crystal; space group; system; functional; remark; top optical phonon [cm-1]; expt.
HfNbCu; P4/nmm; on the lattice of HfMoCu; PET-MAD-S 1.6 (machine-learned potential); without LO-TO splitting; 222; -
V4GaGe; P4/mmm; -; DFT (LDA); without LO-TO splitting; 338; -
TiIrGe; P-6m2; +1.5% uniaxial strain along [0001], other dimensions held; DFT (r2SCAN); without LO-TO splitting; 258; -
FeSi-type MnSi; -; +2.25% biaxial strain in the (001) plane; DFT (r2SCAN); without LO-TO splitting; 426; unstrained MnSi (P213): highest zone-centre phonon 447 cm⁻¹ (single crystal, 288 K, Raman scattering)
MoCl6; P-31m; at 1 GPa; r²SCAN+D3(BJ); without LO-TO splitting; 394; -
Kr; P63/mmc; at 3 GPa; rVV10; without LO-TO splitting; 113; -
AgGaSSe; R3m; -; rVV10; without LO-TO splitting; 307; -
Cu2NiCo; P4/mmm; -; MACE-MPA-0 (machine-learned potential); without LO-TO splitting; 249; -
YCd2PO6; R-3; -; SevenNet-l3i5+D3(BJ) (machine-learned potential); without LO-TO splitting; 726; -
Ag2TlBiCl6; R3; -; DFT-PBEsol; without LO-TO splitting; 250; -
Zn4AuCu; P4/mmm; -; DFT-PBEsol; without LO-TO splitting; 191; -
RbLaTl2I6; R3; -; hybrid DFT (HSE06); without LO-TO splitting; 125; -
Ta2Ti2GeSi; P4mm; -; DFT (r2SCAN); without LO-TO splitting; 420; -
Zr4PtAg; P4/mmm; -; MACE-MPA-0 (machine-learned potential); without LO-TO splitting; 213; -
MgYZnGe2; P3m1; -; hybrid DFT (HSE06); without LO-TO splitting; 273; -
La4Pd2Zn3Ag3; Fmm2; -; DFT-PBEsol; without LO-TO splitting; 187; -
PdSn; P6_3/mmc; -; hybrid DFT (HSE06); without LO-TO splitting; 226; -
ordered MgS0.5Te0.5; R3m; +1.5% shear strain between [1-100] and [0001]; DFT-PBEsol; without LO-TO splitting; 367; -
RbNaLi2Se2; P4mm; -; DFT-PBEsol; without LO-TO splitting; 392; -
tetragonal scheelite BiVO4; I4_1/a; +2% uniaxial strain along [001]; r²SCAN+D3(BJ); without LO-TO splitting; 829; unstrained BiVO4 (monoclinic scheelite (clinobisvanite), C2/c): highest zone-centre phonon 826 cm⁻¹ (powder, Raman spectroscopy)
AlB3N4; P-43m; -; PET-OMAD-S (machine-learned potential); without LO-TO splitting; 1035; -
IrNiCu; I4mm; at 10 GPa; hybrid DFT (HSE06); without LO-TO splitting; 285; -
RbYS2; R-3m; at 1 GPa; DFT-PBEsol; without LO-TO splitting; 274; -
SrZn2Ga; R-3m; -; hybrid DFT (HSE06); without LO-TO splitting; 193; -